Computed values

crystal & symmetry & method & result & experiment \\
\hline
Mn$_2$Rh$_2$O$_7$ & Fd$\bar{3}$m & r²SCAN+U & first-neighbor distance r(Rh–O) 1.94 angstrom; first-neighbor distance r(Mn–O) 2.11 angstrom & - \\
LaPtAuAl$_5$ & Imm2 & r²SCAN & calculated bandgap energy 0.00 eV & - \\
BaSn$_3$Sb$_4$ & Pnma & r²SCAN+rVV10 & DOS at the Fermi level 0.029 per eV per atom & - \\
C$_{12}$H$_{16}$ClN$_3$O$_2$S & P$\bar{1}$ & r²SCAN & bandgap (r2SCAN, SOC not included) 3.50 eV & - \\
La2YCoSn & P4/mmm & r²SCAN & avg. Bader charge (La) 1.01 e; avg. Bader charge (Y) 1.54 e; avg. Bader charge (Co) -1.53 e; avg. Bader charge (Sn) -2.03 e & - \\
tetragonal spinel Zn$_2$GeO$_4$ & - & r²SCAN & shear modulus of elasticity 77.8 GPa; modulus of elasticity in tension 205 GPa; transverse contraction ratio 0.32; density 6.11 g/cm³; bulk modulus 187 GPa; A$_U$ 0.75 & Zn2GeO4 (R-3): bulk modulus = 117.8 GPa (powder, 295 K, synchrotron X-ray diffraction in a diamond anvil cell); Zn2GeO4 (hexagonal, R-3): density = 4.82 g/cm³ \\
V4GaAl4 & I4/mmm & r²SCAN & mean atomic volume 14.7 Å³ per atom & - \\
ordered Rb$_{0.5}$Na$_{0.5}$AgCl$_2$ & I222 & r²SCAN+rVV10 & electron DOS effective mass 0.59 m_e; N$_C$ (300 K) 1.2e+19 per cm³; splitting between the lowest and second-lowest conduction bands 1.92 eV; hole effective mass 0.82 m_e; hole density-of-states effective mass 0.88 m_e; hole effective density of states (Nv) at room temperature 2.1e+19 per cm³ & - \\
LaMg$_9$Rh$_2$ & I4$_1$/amd & r²SCAN & ε″ (interband, 0.5 eV) 120; ε″ (interband, 0.75 eV) 63; ε″ (interband, 1 eV) 36; ε″ (interband, 1.25 eV) 32; ε″ (interband, 1.5 eV) 23; ε″ (interband, 2 eV) 17 & - \\
Nb$_{12}$Au$_3$Al & Pmmm & r²SCAN & real relative permittivity (n² − k²) at 633 nm -7.9; imaginary part of the relative permittivity at 633 nm 30 & - \\
K2NiF6 & Fm-3m & r²SCAN+U shifted to the HSE06 gap & long-wavelength index of refraction 1.60; electronic dielectric constant 2.56; index of refraction n for 589 nm light 1.63; Abbe number 24; absorption threshold for vertical transitions at α = 1 μm⁻¹ 4.85 eV; calculated absorption onset energy minus bandgap 0.26 eV & - \\
Y$_2$In & P6$_3$/mmc & r²SCAN & 4d orbital population per Y atom (occupied states) 2.0; band center ε_4d − E$_F$ of occupied Y states -1.37 eV; 5s orbital population per In atom (occupied states) 1.2; band center ε_5s − E$_F$ of occupied In states -5.66 eV; 5p orbital population per In atom (occupied states) 2.6; band center ε_5p − E$_F$ of occupied In states -1.62 eV & - \\
Fe$_3$Ni$_4$Zn & Pmmm & r²SCAN & CIE L* 82; CIELAB a* 1; CIE b* 2; CIELAB chroma 2 & - \\
Ti4PdCu & P4/mmm & r²SCAN & ρλ figure of merit along the worst transport axis 28.6 ×10⁻¹⁶ Ω m² & - \\
Na$_2$ZrSe$_3$ & C2/m & r²SCAN shifted to the HSE06 gap & n(589 nm, E ⊥ ab) 2.75; real part of the refractive index for E ∥ b at 589 nm 3.06; a-axis refractive index at 589 nm 3.11 & - \\
YbYSe3 & Cmcm & HSE06 & calculated minimum direct energy gap 1.08 eV & - \\